Formula	Space group	Case	Functional	Remark	Calculated E_gap [eV]	measured
GaIn4N5	Imm2, no. 44	-	HSE06	-	0.81	Ga0.2In0.8N (alloy, P63mc): band gap 0.98 eV (film, 10 K, photoluminescence)
Co2Si	Fm-3m, no. 225	-1% (001) biaxial strain	PBEsol	-	0.00	unstrained Co2Si (Pnma): band gap 0 eV (metallic, no gap)
LuO4Sr	Cm, no. 8	-	r²SCAN	doubtful: a missing or small moment may come from starting with too little spin, or none	0.00	-
Hf2S6Ti	P-3m1, no. 164	-1% (0001) biaxial strain	DD-RSH-CAM	-	1.38	-